Calculated properties

Within r²SCAN, a (110) surface slab of Co2Pt2NiAl (ca. 8 Å thick, outermost aluminum exchanged for titanium) is found to have a magnetic moment of 0.68 Bohr magnetons per atom.
the (110) MnCo2Ga3 surface (P4/mmm) (5.9 Å thick) was studied in HSE06, where its magnetic moment equals 1.18 Bohr magnetons per atom.
CoPd3Zr2Si4 (C222) was studied in LDA+SOC, where its magnetic moment equals 0.08 Bohr magnetons per atom.
Within HSE06, a (100) surface slab of Pt4Ni5 (film thickness ~8 Å, {110}-oriented with respect to the parent cubic axes, Cu in place of the outermost Ni) (remark: doubtful: the cells may be in different spin or electronic states, so their differences needn't come from the stated change) is found to have a magnetic moment of 0.47 Bohr magnetons per atom.
Within PBEsol, CrZn8 (I4/mmm) is found to have a magnetic moment of 0.36 Bohr magnetons per atom.
FeCo4Pd3Pt3Cu (Pm) was studied in PBEsol, where its magnetic moment equals 1.05 Bohr magnetons per atom.
Within optB88-vdW, the (101) surface of Fe5Ir (P4/mmm) (10.7 Å film) is found to have a magnetic moment of 2.35 Bohr magnetons per atom.
Within WC, Mn2FeAl (Fm-3m) (remark: not the ground state) is found to have a magnetic moment of 1.70 Bohr magnetons per atom.
Within vdW-DF2, the (110) Nb2Co3Cu surface (Ama2) (8.5 Å thick) is found to have a magnetic moment of 0.38 Bohr magnetons per atom.
Within HSE06, the (010) Sc2V2O7 surface (C2/m) (4.4 Å thick) is found to have a magnetic moment of 0.18 Bohr magnetons per atom.
the (100) TiCo4Ge6 surface (I-42m) (9.1 Å thick) was studied in r²SCAN+rVV10, where its magnetic moment equals 0.28 Bohr magnetons per atom.
the (100) MnFeSn4 surface (I422) (12.9 Å thick) was studied in HISS, where its magnetic moment equals 0.98 Bohr magnetons per atom.
Rb2IrO2F4 (C2/m) was studied in PBEsol, where its magnetic moment equals 0.11 Bohr magnetons per atom.
Within HSE06, MnPt2Ni4 (P-1) (remark: doubtful: the run may have ended in a false, metastable or unconverged electronic or spin state) is found to have a magnetic moment of 1.18 Bohr magnetons per atom.
Within PBEsol, the (10-10) Co5Pd surface (P-3m1) (4.4 Å thick) is found to have a magnetic moment of 1.55 Bohr magnetons per atom.
FeCoSi (P-3m1) was studied in r²SCAN, where its magnetic moment equals 1.00 Bohr magnetons per atom.
Within EV93, a (100) surface slab of TaNb2W2Mo (~10 Å thick, indexed on the ordered crystal's axes, outermost Mo replaced by Co) is found to have a magnetic moment of 0.09 Bohr magnetons per atom.
Within PBEsol, a (0001) surface slab of V3Ru2Fe2 (~12 Å thick, indexed on the ordered crystal's axes, outermost Fe replaced by Ni) is found to have a magnetic moment of 0.09 Bohr magnetons per atom.
the (100) YbMn2Ge2 surface (I4/mmm) (7.8 Å thick) was studied in HSE06, where its magnetic moment equals 1.40 Bohr magnetons per atom.
The (110) surface of CrAu8 (I4/mmm) (12.2 Å film) was studied in HSE06, where its magnetic moment equals 0.50 Bohr magnetons per atom.
Within HSE06, Hf4CoAg (P4/mmm) is found to have a magnetic moment of 0.20 Bohr magnetons per atom.
The (110) surface of Cr2Rh3Zn (P4/mmm) (8.5 Å film) was studied in HSE06, where its magnetic moment equals 1.08 Bohr magnetons per atom.
Within r²SCAN, FeCo6Pd2 (C2/m) is found to have a magnetic moment of 1.64 Bohr magnetons per atom.
Within r²SCAN, GdScGe (I4/mmm) is found to have a magnetic moment of 2.69 Bohr magnetons per atom. Measurements on GdScGe (I4/mmm) find a net moment of 2.37 μB/atom (from the magnetisation at 70 kOe).
Within PBEsol, the (110) Co2Ge3O8 surface (C2/m) (14.7 Å thick) is found to have a magnetic moment of 0.46 Bohr magnetons per atom.
the (100) VCoPtPd surface (I-4m2) (5.6 Å thick) was studied in r²SCAN (remark: doubtful: the cells may be in different spin or electronic states, so their differences needn't come from the stated change), where its magnetic moment equals 0.72 Bohr magnetons per atom.
the (100) CoPt2Cu surface (I4/mmm) (5.7 Å thick) was studied in PBEsol, where its magnetic moment equals 0.67 Bohr magnetons per atom.
FeCo2Pt (P4mm) was studied in HSE06, where its magnetic moment equals 1.88 Bohr magnetons per atom.
Within r²SCAN, the (110) Co3CuAl2 surface (P4mm) (5.9 Å thick) is found to have a magnetic moment of 0.78 Bohr magnetons per atom.
Within PBEsol, MnIrCoPb (Imm2) is found to have a magnetic moment of 1.26 Bohr magnetons per atom.
Within HSE06, the (001) surface of NpS2 (P4/nmm) (22.4 Å film) is found to have a magnetic moment of 1.24 Bohr magnetons per atom.
Nd2O2S (P-3m1) was studied in PBEsol, where its magnetic moment equals 1.20 Bohr magnetons per atom.